DFT results

* In2SeS (space group P3m1), sheet, 4 layers: HSE06@PBE (remark: doubtful) ionization potential 5.86 eV
* lithium hafnium fluoride (Li$_{2}$HfF$_{6}$) (space group No. 162), (10-10) surface plane, t$_{film}$ = 17.2 Å: PBEsol ionization potential 8.81 eV
* ordered Sb$_{2}$S$_{2.5}$Se$_{0.5}$ (space group No. 8), sheet, layer count 2: PBE+D3(BJ) (remark: doubtful) ionization potential 5.25 eV
* BSb, sheet: r²SCAN ionization potential 4.65 eV
* chalcopyrite MgSiN$_{2}$ (110) surface (space group No. 122), t$_{film}$ = 8.2 Å: PW91 ionization potential 5.34 eV
* 3R-InSe, sheet, layer count 2: HSE06@PBE ionization potential 5.99 eV
* w-BN (space group P63mc), (10-10) surface, 4.4 Å film: PBE ionization potential 5.75 eV
* Mg2SnBr6, neutral Sn-on-Mg antisite in a sheet, 27-atom cell: PBE0@PBE ionization potential 7.19 eV
* ordered Ga$_{0.8}$Al$_{0.2}$P (100) surface (space group No. 44), t$_{film}$ = 7.8 Å: r2SCAN+D3(BJ) ionization potential 5.67 eV
* ordered GeTe$_{0.75}$Se$_{0.25}$, sheet: PW91 ionization potential 4.35 eV
* AgScP$_{2}$S$_{6}$ (space group No. 163), sheet, layer count 1: PBE+D3(BJ) ionization potential 6.08 eV
* As2Se3 (space group C2/m), sheet, 2 layers: PBE+D3(BJ) ionization potential 5.13 eV
* α-HfNBr, sheet, layer count 1: HSE06@PBE ionization potential 6.81 eV
* ordered In$_{0.5}$Ga$_{0.5}$S$_{0.5}$Se$_{0.5}$ (space group No. 160), sheet, layer count 2: optB86b-vdW (remark: doubtful) ionization potential 5.46 eV
* Li2TaNbO6 (space group R-3), (11-20) surface, 10.3 Å film: PBE ionization potential 7.09 eV
* rutile SnO$_{2}$ (100) surface (space group No. 136), t$_{film}$ = 4.8 Å: PW91 ionization potential 7.79 eV [lab value: SnO2 (rutile, P42/mnm): ionisation energy 8.5 eV]
* MoWS2Te2, sheet: r²SCAN (remark: doubtful) ionization potential 5.92 eV
* monoclinic AgO (001) surface, t$_{film}$ = 10.7 Å: revTPSS ionization potential 5.69 eV
* chalcopyrite InCuSe$_{2}$ (110) surface, t$_{film}$ = 4.1 Å: PBE ionization potential 5.32 eV [lab value: InCuSe2 (I-42d): ionisation energy 5.65 eV (single crystal, (011) face, photoelectron spectroscopy)]
* ordered Mg$_{0.5}$Zn$_{0.5}$O (110) surface (space group No. 123), t$_{film}$ = 17.0 Å: PBEsol+D3(BJ) ionization potential 4.39 eV
* LiBC (11-20) surface (space group No. 194), t$_{film}$ = 5.5 Å: PBEsol ionization potential 4.14 eV
* indium telluride (InTe), sheet: r²SCAN ionization potential 5.69 eV
* gallium telluride (GaTe) (space group No. 160), sheet, layer count 1: PBE+D3(BJ) ionization potential 5.33 eV [lab value: GaTe (C2/m): ionisation energy 4.95 eV]
* Si2GeP3, sheet: HSE06@PBE (remark: doubtful: the result may have an error that comes from the set-up or the analysis) ionization potential 6.16 eV